First-principles data

r²SCAN gives V6Cu3Ag in Amm2 (+2% biaxial strain in the (100) plane) a density of states within about 0.2 eV of the Fermi level of 0.808 states/eV per atom, an energy relative to the unstrained cell of 9.168 meV/atom and a mean in-plane stress, positive in tension of 5.421 GPa. GAM gives L21 TiCu2Al (keeping the TiIr2Al lattice) a density of states within about 0.2 eV of the Fermi level of 0.468 states/eV per atom and a mean Fermi velocity of 4.510 10⁵ m/s. r²SCAN predicts that Be2CuScTe4 in Ama2 has a volume of 26.6 Å³/atom. HISS gives ZrIrCo4 in F-43m (+1.5% [001] uniaxial strain) a calculated band gap of 0.00 eV. PET-OMat-S (machine-learned potential) gives Si2CN4 in Aea2 a volume of 13.5 Å³/atom. HSE gives InSb in Pmna a volume of 28.0 Å³/atom. In the lab, InSb (F-43m) shows a volume of 34.12 Å³/atom (diffraction). r²SCAN+D3(BJ) gives C2H4S2 in Pna2_1 a volume of 13.7 Å³/atom. PET-MAD-S 1.6+D3(BJ) (machine-learned potential) gives ordered In2SSe1.5Te0.5 in Pm a formation energy of -0.66 eV/atom. r²SCAN+SOC gives W2Co in Cmcm a density of states within about 0.2 eV of the Fermi level of 0.577 states/eV per atom. optB88-vdW gives CoNiCu in P3m1 a net magnetic moment of 0.68 μB/atom. r²SCAN predicts that FeGaO4 in I4_1md (biaxial ε∥ = -1.6%, (001) plane) has a strain normal to the (001) plane of 1.081 %. PET-OMat-S+D3(BJ) (machine-learned potential) predicts that COS in R3m has a volume of 21.2 Å³/atom. r²SCAN predicts that Mg2SnO4 in C2/m has a formation energy of -2.47 eV/atom. HSE predicts that Rb2GeH5F in I4mm has a volume of 16.2 Å³/atom. GGA-PBEsol gives PdNi6Sn4 in P3m1 a volume of 14.8 Å³/atom. vdW-DF3-opt2 predicts that C2H6N10O2 in P-1 (at 4 GPa) has a volume of 7.7 Å³/atom. In experiments on C2H6N10O2 (P-1) at ambient pressure, the volume is 8.77 Å³/atom (298 K, diffraction). GGA-PBEsol predicts that Sr3HfTiO7 in I4mm (+2.25% biaxial (110) strain at constant perpendicular cell length) has a calculated band gap of 1.79 eV. GGA-PBEsol predicts that Mn3Co5Ni2 in P3m1 has a spin polarisation near the Fermi level of -7.70 %. r²SCAN predicts that Mn4GaPb3 in R3 has a volume of 20.8 Å³/atom. r²SCAN predicts that Ni13Co2 in C2/m has a density of 9.254 g/cm³, a mean distance to the nearest neighbour of 2.443 Å, a lattice constant a of 10.43 Å, a lattice constant b of 3.490 Å, a lattice constant c of 8.859 Å and a β of the conventional cell of 101.3 °. r²SCAN+rVV10 gives MoSnTe4 in Cmc2_1 (keeping the ZrSnTe4 lattice) a density of states within about 0.4 eV of the Fermi level of 0.393 states/eV per atom, a spin polarisation near the Fermi level of 3.51 % and a largest spin moment on one atom of 1.208 μB. PET-MAD-S 1.6 (machine-learned potential) predicts that Ir6ZnAl5 in Cmmm has a bulk modulus of 217 GPa. GGA-PBEsol gives BaSi7P10 in P1 (biaxial ε∥ = +0.8%, (001) plane) a mean electron effective mass of 0.33 m_e. N12-SX gives ordered In0.5Ga0.5S0.25Se0.75 in Pm (biaxial ε∥ = -3.6%, (001) plane) a calculated band gap of 2.37 eV.